DFT results

We ran DFT-LDA on GaAl2As2Sb in I-4m2 and found that its B0 is 68 GPa.

We ran DFT (PBEsol) on cubic scandium aluminum tin carbide Sc6AlSnC2 in Fm-3m and found that its theoretical band gap Eg is 0.0 eV.

We ran CAM-B3LYP on trigonal calcium vanadium zinc fluoride CaVZnF6 in P312 ((0001) in-plane biaxial strain of +3.6%) (remark: without LO-TO splitting) and found that its top zone-centre optical mode is 437 cm⁻¹.

When trigonal hafnium titanium molybdenum nitride HfTi2MoN4 in P3m1 is calculated with DFT (PBEsol), the density of states within about 0.2 eV of the Fermi energy is 0.561 states/eV per atom, the Voigt–Reuss–Hill shear modulus is 137.8 GPa, the VRH Young's modulus is 358.6 GPa, the elastic stiffness constant C11 is 534.6 GPa, the elastic stiffness constant C12 is 177.4 GPa and the elastic stiffness constant C13 is 181.5 GPa.

We ran DFT (PBEsol) on orthorhombic francium silver titanium telluride Fr2Ag2TiTe4 in C222 (remark: doubtful) and found that its εs is 10.

When cubic Ra2ZnTeO6 in Fm-3m is calculated with DFT-LDA, the electron band mass is 0.16 m0.

We ran rev-vdW-DF2 on rhombohedral copper aluminum telluride CuAlTe2 in R3m (+4.5% strain along the [1-100] axis, no transverse cell relaxation) and found that its density of states within about 0.2 eV of the Fermi energy is 0.119 states/eV per atom.

When rhombohedral Cs3PS3 in R3m is calculated with DD-r²SCANH, the theoretical Eg (direct) is 4.349 eV.

We ran BEEF-vdW on NdInOSe2 in P4/nmm (at 3 GPa) and found that its magnetic moment per atom is 0.6 μ_B/atom.

We ran r2SCAN meta-GGA on kyawthuite (SbBiO4) in C2/c and found that its atomic volume is 13 Å3/atom. In experiments on it, the volume is 12.86 Å³/atom (293 K, diffraction).

When tetragonal MgBeGe2P4 in I-4 ((001) in-plane biaxial strain of -1.2%) is calculated with vdW-DF3-opt2, the ΔE vs. the undeformed cell is 2.154 meV per atom and the average in-plane stress (tensile positive) is -1.471 GPa.

We ran WC on orthorhombic indium gallium arsenide InGa2As3 in Pmm2 (remark: doubtful: it includes the strain energy of another functional's geometry) and found that its formation energy is -0.3 eV atom⁻¹.